Calculated properties

## triclinic CuClI (P1), P1 ordered phase, 62% dissimilar pairs
DFT-PBEsol results
volume: 27.0 Å³ per atom

## monoclinic Pb$_{3}$Zn$_{4}$S$_{7}$ (lead zinc sulfide) (Cm)
PBE0 results
volume: 25.3 Å³ per atom

## tetragonal sodium lanthanum titanate (P4/mmm), at 7.5 GPa
DFT (r2SCAN) results
volume: 11.3 Å³ per atom

## tetragonal ordered Ge$_{0.875}$Si$_{0.125}$ (P$\bar{4}$m2), uniaxially strained by -1% along [100]
DFT (LDA) results
volume: 22.1 Å³ per atom

## tetragonal Cd$_{5}$Cu$_{3}$ intermetallic (I4mm)
DFT (r2SCAN) results
volume: 17.1 Å³ per atom

## monoclinic KNaPuCl$_{6}$ (potassium sodium plutonium chloride) (Cm)
DFT-PBEsol results
volume: 28.8 Å³ per atom

## Pd2Sn3 (P63/mmc), -1.5% biaxial strain in the (10-10) plane
r2SCAN+D3(BJ) results
volume: 20.9 Å³ per atom

## trigonal CdSb$_{2}$ (cadmium antimonide) (P$\bar{3}$m1)
TM results
volume: 26.8 Å³ per atom

## Pb2MgSe3 (Immm)
hybrid DFT (HSE06) results
volume: 26.5 Å³ per atom

## SiO2 (Cc), +0.75% biaxial strain in the (001) plane
non-SCC DFTB (tight binding) results
volume: 14.5 Å³ per atom
lab value: unstrained SiO2 (Cc): volume = 14.74 Å³/atom (diffraction)

## LuBiAl2O6 (P4/mmm)
TM results
volume: 10.2 Å³ per atom

## tetragonal TiSiP (P4/nmm), uniaxially strained by +0.5% along [110]
PET-MAD-S 1.6 (machine-learned potential) results
volume: 14.7 Å³ per atom

## orthorhombic Ti$_{3}$MoCo$_{2}$Si$_{3}$ (titanium molybdenum cobalt silicide) (Amm2)
hybrid DFT (HSE06) results
volume: 13.3 Å³ per atom

## double perovskite Sr2CoReO6
PET-OMat-S (machine-learned potential) results
volume: 12.7 Å³ per atom
lab value: volume = 12.30 Å³/atom (diffraction)

## triclinic C$_{4}$H$_{6}$O$_{2}$Te$_{2}$ (P$\bar{1}$)
r2SCAN+D3(BJ) results
volume: 13.1 Å³ per atom

## cubic InAt (Fm$\bar{3}$m)
DFT (r2SCAN) results
volume: 44.2 Å³ per atom